Simulation summary

Formula	Symmetry	System	Functional	Result	experiment
SrCaSn2O6	Pmma	Pmma order with 33% unlike pairs	DFT-r2SCAN	ρ_calc 5.898 g/cm3; mean distance to the closest neighbouring atom 2.127 angstrom; length of lattice vector a 5.689 angstrom; lattice constant b 7.999 angstrom; unit-cell edge length c 5.705 angstrom	-
Fe3PtB2	Fmm2	-	DFT-PBEsol	ρ_calc 11.01 g/cm3; mean distance to the closest neighbouring atom 2.185 angstrom; length of lattice vector a 4.344 angstrom; lattice constant b 7.228 angstrom; unit-cell edge length c 7.384 angstrom; average distance from the Pt site to its 15 nearest neighbors 2.552 angstrom	-
VW₃O₈	C2/m, #12	-	DFT-PBEsol	ρ_calc 9.466 g/cm3; mean distance to the closest neighbouring atom 1.955 angstrom; length of lattice vector a 9.734 angstrom; lattice constant b 5.406 angstrom; unit-cell edge length c 4.870 angstrom; angle between the a and c axes of the conventional cell 90.55 deg	-
HfGe₂N₄	Pm, #6	-	DFT-PBE	ρ_calc 6.407 g/cm3; mean distance to the closest neighbouring atom 1.891 angstrom; length of lattice vector a 8.201 angstrom; lattice constant b 3.227 angstrom; unit-cell edge length c 8.269 angstrom; angle between the a and c axes of the conventional cell 115.9 deg	-
Cu2MnSnS4	Fmm2	-	DFT-PBEsol	ρ_calc 4.538 g/cm3; mean distance to the closest neighbouring atom 2.306 angstrom; length of lattice vector a 7.658 angstrom; lattice constant b 7.662 angstrom; unit-cell edge length c 10.70 angstrom; average distance from the Mn site to its 4 nearest neighbors 2.355 angstrom	Cu2MnSnS4 (tetragonal, I-42m): density 4.343 g/cm³ (X-ray density)
Co₂Pt₂Fe₃Mn	Pmmm, #47	-	DFT-PBEsol	ρ_calc 12.28 g/cm3; mean distance to the closest neighbouring atom 2.530 angstrom; length of lattice vector a 3.615 angstrom; lattice constant b 3.697 angstrom; unit-cell edge length c 7.394 angstrom; average distance from the Co site to its 12 nearest neighbors 2.552 angstrom	-
TiZrSn₂O₆	P4mm, #99	-	DFT-r2SCAN	ρ_calc 5.744 g/cm3; mean distance to the closest neighbouring atom 2.024 angstrom; length of lattice vector a 3.933 angstrom; unit-cell edge length c 8.830 angstrom; average distance from the Sn site to its 4 nearest neighbors 2.383 angstrom	-
Fe₃Sb	Pm3̄m, #221	-	DFT-PBEsol	ρ_calc 8.979 g/cm3; mean distance to the closest neighbouring atom 2.664 angstrom; length of lattice vector a 3.768 angstrom; average distance from the Sb site to its 12 nearest neighbors 2.664 angstrom	-
Pd₁₀LaNa	P6/mmm, #191	-	DFT-PBEsol	ρ_calc 9.650 g/cm3; mean distance to the closest neighbouring atom 2.716 angstrom; length of lattice vector a 5.278 angstrom; unit-cell edge length c 8.746 angstrom; average distance from the La site to its 6 nearest neighbors 3.047 angstrom	-
CSi2	I-4m2	-	DFT-PBEsol	ρ_calc 2.933 g/cm3; mean distance to the closest neighbouring atom 1.982 angstrom; length of lattice vector a 3.244 angstrom; unit-cell edge length c 14.67 angstrom; average distance from the C site to its 4 nearest neighbors 1.925 angstrom	-
δ-TiH₂	-	-	DFT-PBE	ρ_calc 3.836 g/cm3; mean distance to the closest neighbouring atom 1.914 angstrom; length of lattice vector a 4.420 angstrom; average distance from the Ti site to its 8 nearest neighbors 1.914 angstrom	density 3.752 g/cm³ (fcc), a = 4.454 Å (CaF2 type)
TiSi₃C₄	P3m1, #156	-	DFT-PBEsol	ρ_calc 3.408 g/cm3; mean distance to the closest neighbouring atom 1.901 angstrom; length of lattice vector a 3.135 angstrom; unit-cell edge length c 10.31 angstrom; average distance from the Ti site to its 4 nearest neighbors 1.992 angstrom	-
SnGeSiSe6	P2	-	DFT-PBEsol	ρ_calc 3.622 g/cm3; mean distance to the closest neighbouring atom 2.352 angstrom; length of lattice vector a 6.833 angstrom; lattice constant b 7.592 angstrom; unit-cell edge length c 6.961 angstrom; angle between the a and c axes of the conventional cell 118.3 deg	-
Al3SbAs2	P3m1	-	DFT-PBE	ρ_calc 3.800 g/cm3; mean distance to the closest neighbouring atom 2.516 angstrom; length of lattice vector a 4.170 angstrom; unit-cell edge length c 10.23 angstrom; average distance from the Sb site to its 4 nearest neighbors 2.631 angstrom	-
LaIn2BO6	R32	-	DFT-PBE	ρ_calc 5.996 g/cm3; mean distance to the closest neighbouring atom 1.848 angstrom; length of lattice vector a 5.394 angstrom; unit-cell edge length c 15.67 angstrom; average distance from the In site to its 3 nearest neighbors 2.108 angstrom	-
SnCu₂S₃	Cm, #8	Imm2 order	DFT-r2SCAN	ρ_calc 4.739 g/cm3; mean distance to the closest neighbouring atom 2.317 angstrom	SnCu2S3 (cubic, F-43m): density 4.69 g/cm³ (X-ray density)
Pd₃Zn₂	Fmmm, #69	-	DFT-r2SCAN	ρ_calc 10.53 g/cm3; mean distance to the closest neighbouring atom 2.586 angstrom; length of lattice vector a 4.156 angstrom; lattice constant b 4.158 angstrom; unit-cell edge length c 16.42 angstrom; average distance from the Zn site to its 12 nearest neighbors 2.718 angstrom	-
SnHfSr₂O₆	P4/mmm, #123	-	DFT-PBE	ρ_calc 6.703 g/cm3; mean distance to the closest neighbouring atom 2.224 angstrom; length of lattice vector a 4.140 angstrom; unit-cell edge length c 8.217 angstrom; average distance from the Sn site to its 6 nearest neighbors 2.058 angstrom	-
CsCl-type LiPd	Pm-3m	-	DFT-PBEsol	ρ_calc 7.414 g/cm3; mean distance to the closest neighbouring atom 2.545 angstrom; length of lattice vector a 2.939 angstrom; shortest Pd–X distance (X any atom) 2.545 angstrom	a = 2.977 Å (diffraction)
Cu2O3	Pn-3m	-	DFT-r2SCAN	ρ_calc 5.803 g/cm3; mean distance to the closest neighbouring atom 2.011 angstrom; length of lattice vector a 4.645 angstrom; average distance from the Cu site to its 6 nearest neighbors 2.011 angstrom	-
ZnHgCdSe₃	P3m1, #156	-	DFT-PBEsol	ρ_calc 6.426 g/cm3; mean distance to the closest neighbouring atom 2.544 angstrom; length of lattice vector a 4.208 angstrom; unit-cell edge length c 10.37 angstrom; average distance from the Se site to its 4 nearest neighbors 2.585 angstrom	-
HfPtSiP	P4/nmm	-	DFT-PBEsol	ρ_calc 11.48 g/cm3; mean distance to the closest neighbouring atom 2.610 angstrom; length of lattice vector a 3.696 angstrom; unit-cell edge length c 9.161 angstrom; average distance from the Hf site to its 12 nearest neighbors 2.866 angstrom	-
AlGaAs₂	P3m1, #156	-	DFT-PBEsol	ρ_calc 4.486 g/cm3; mean distance to the closest neighbouring atom 2.454 angstrom; length of lattice vector a 4.000 angstrom; unit-cell edge length c 13.17 angstrom; average distance from the As site to its 4 nearest neighbors 2.456 angstrom	-
B₂NAs	P6̄m2, #187	-	rev-vdW-DF2	ρ_calc 3.422 g/cm3; mean distance to the closest neighbouring atom 1.764 angstrom; length of lattice vector a 3.055 angstrom; average distance from the As site to its 3 nearest neighbors 1.764 angstrom	-